DFT results

| Compound | Symmetry | Case | Method | Remark | Result | experiment |
|---|---|---|---|---|---|---|
| O12 Y1 Zr5 | P1 | - | HSE06 | - | theoretical Eg (with SOC) 2.26 eV | - |
| Cd1 Mg4 Se5 | P3m1 | temperature: 900, carriers: electrons, doping: 19 | r2SCAN's bands with HSE06's correction to the gap (with spin-orbit coupling) | - | theoretical Eg (with SOC) 2.47 eV | - |
| ottemannite Sn2S3 | Pnma | temperature: 600, carriers: holes, doping: 19 | r2SCAN's bands with HSE06+D3's correction to the gap (with spin-orbit coupling) | - | theoretical Eg (with SOC) 1.05 eV | Sn2S3 (Pnma): band gap = 1.1 eV |
| Ge1 O20 Ti9 | C2/m | - | HSE06 | - | theoretical Eg (with SOC) 3.36 eV | - |
| S2 Sc2 Se1 | Immm | temperature: 600, carriers: electrons, doping: 19 | r2SCAN's bands with HSE06's correction to the gap (with spin-orbit coupling) | - | theoretical Eg (with SOC) 2.10 eV | - |
| alpha-Ag3VO4 | - | temperature: 900, carriers: electrons, doping: 19 | r2SCAN's bands with HSE06's correction to the gap (with spin-orbit coupling) | - | theoretical Eg (with SOC) 2.03 eV | - |
| Al8SbAs7 | F-43m | temperature: 600, carriers: electrons, doping: 19 | r2SCAN's bands with HSE06's correction to the gap (with spin-orbit coupling) | - | theoretical Eg (with SOC) 1.53 eV | - |
| Sr4BiNTe | P4/nmm | temperature: 600, carriers: holes, doping: 19 | r2SCAN's bands with HSE06's correction to the gap (with spin-orbit coupling) | - | theoretical Eg (with SOC) 1.30 eV | - |
| Al1 Bi1 O6 Te1 | P312 | temperature: 900, carriers: electrons, doping: 19 | r2SCAN's bands with HSE06's correction to the gap (with spin-orbit coupling) | - | theoretical Eg (with SOC) 3.30 eV | - |
| K5AgI4 | I4/mmm | - | derived from HSE06 and from r2SCAN's bands fitted to HSE06's (with spin-orbit coupling) | - | theoretical Eg (with SOC) 2.07 eV | - |
| Se4 Si1 Zn2 | I-42m | temperature: 600, carriers: holes, doping: 19 | r2SCAN's bands with HSE06's correction to the gap (with spin-orbit coupling) | - | theoretical Eg (with SOC) 3.21 eV | - |
| SrCa4O5 | I4/m | temperature: 300, carriers: electrons, doping: 19 | r2SCAN's bands with HSE06's correction to the gap (with spin-orbit coupling) | - | theoretical Eg (with SOC) 5.17 eV | - |
| CsZnAuSe2 | Cmme | temperature: 900, carriers: electrons, doping: 19 | r2SCAN's bands with HSE06's correction to the gap (with spin-orbit coupling) | - | theoretical Eg (with SOC) 2.66 eV | - |
| Co1 La1 N3 | C2/m | temperature: 900, carriers: electrons, doping: 19 | r2SCAN's bands with HSE06's correction to the gap (with spin-orbit coupling) | - | theoretical Eg (with SOC) 1.35 eV | - |
| As2 Se1 Te2 | R-3m | temperature: 900, carriers: electrons, doping: 19 | r2SCAN's bands with HSE06's correction to the gap (with spin-orbit coupling) | - | theoretical Eg (with SOC) 0.65 eV | As2 Se1 Te2 (amorphous): optical gap = 1.2 eV (absorption gap extrapolated to 0 K) |
| Sr3Ir(CN)3 | P63/m | temperature: 600, carriers: holes, doping: 19 | r2SCAN's bands with HSE06's correction to the gap (with spin-orbit coupling) | - | theoretical Eg (with SOC) 1.58 eV | - |
| Be1 Te4 Zn3 | P-43m | temperature: 900, carriers: electrons, doping: 19 | r2SCAN's bands with HSE06's correction to the gap (with spin-orbit coupling) | - | theoretical Eg (with SOC) 2.51 eV | - |
| Ga2 S1 Si1 | I-42d | temperature: 600, carriers: electrons, doping: 19 | r2SCAN's bands with HSE06's correction to the gap (with spin-orbit coupling) | - | theoretical Eg (with SOC) 2.05 eV | - |
| Al2 Se1 Te2 | Cc | temperature: 600, carriers: electrons, doping: 19 | r2SCAN's bands with HSE06's correction to the gap (with spin-orbit coupling) | - | theoretical Eg (with SOC) 2.73 eV | - |
| As4 Be2 Ge1 Sn1 | I-4 | temperature: 900, carriers: electrons, doping: 19 | r2SCAN's bands with HSE06's correction to the gap (with spin-orbit coupling) | - | theoretical Eg (with SOC) 1.20 eV | - |
| Cu1 Te2 Y1 | P3m1 | temperature: 600, carriers: electrons, doping: 19 | r2SCAN's bands with HSE06's correction to the gap (with spin-orbit coupling) | - | theoretical Eg (with SOC) 0.91 eV | Cu1 Te2 Y1 (low-temperature trigonal, P-3m1): band gap = 0.6 eV (ceramic) |
| Bi24O33(PO4)2 | P222 | - | HSE06 | - | theoretical Eg (with SOC) 2.47 eV | - |
| PbHfS3 | Pnma | temperature: 300, carriers: electrons, doping: 19 | r2SCAN's bands with HSE06+D3's correction to the gap (with spin-orbit coupling) | - | theoretical Eg (with SOC) 1.68 eV | - |
| K2 Mg1 Mo4 O16 Zr1 | C2/m | - | HSE06 | - | theoretical Eg (with SOC) 4.62 eV | - |
| Dy12 Ge5 S28 | P1 | - | r2SCANh | 4f levels left out | theoretical Eg (with SOC) 1.95 eV | - |
| CuZn2GaTe4 | I-42m | temperature: 900, carriers: holes, doping: 19 | r2SCAN's bands with HSE06's correction to the gap (with spin-orbit coupling) | - | theoretical Eg (with SOC) 1.48 eV | - |
| Rb1 Sb1 | P212121 | temperature: 600, carriers: holes, doping: 19 | r2SCAN's bands with HSE06's correction to the gap (with spin-orbit coupling) | - | theoretical Eg (with SOC) 1.06 eV | Rb1 Sb1 (P212121): band gap = 0.88 eV |
| chalcopyrite ZnSiAs2 | I-42d | temperature: 300, carriers: electrons, doping: 19 | r2SCAN's bands with HSE06's correction to the gap (with spin-orbit coupling) | - | theoretical Eg (with SOC) 1.71 eV | band gap = 1.7 eV (chalcopyrite, 300 K, direct) |
| Al1 Cd1 In1 Te4 | I-4 | temperature: 900, carriers: electrons, doping: 19 | r2SCAN's bands with HSE06+D3's correction to the gap (with spin-orbit coupling) | - | theoretical Eg (with SOC) 1.76 eV | - |
| Ag2 Ge1 Mg1 Te4 | I-4 | temperature: 600, carriers: electrons, doping: 19 | r2SCAN's bands with HSE06's correction to the gap (with spin-orbit coupling) | - | theoretical Eg (with SOC) 0.95 eV | - |
| Al7 In1 N8 | Cm | - | HSE06 | - | theoretical Eg (with SOC) 4.52 eV | - |
| Al5 La2 O24 Sr6 Ta3 | R-3m | - | HSE06 | - | theoretical Eg (with SOC) 5.02 eV; ρ 6.71 g/cc; decomposition energy ΔEd (compound minus competing phases) 10 meV/atom | - |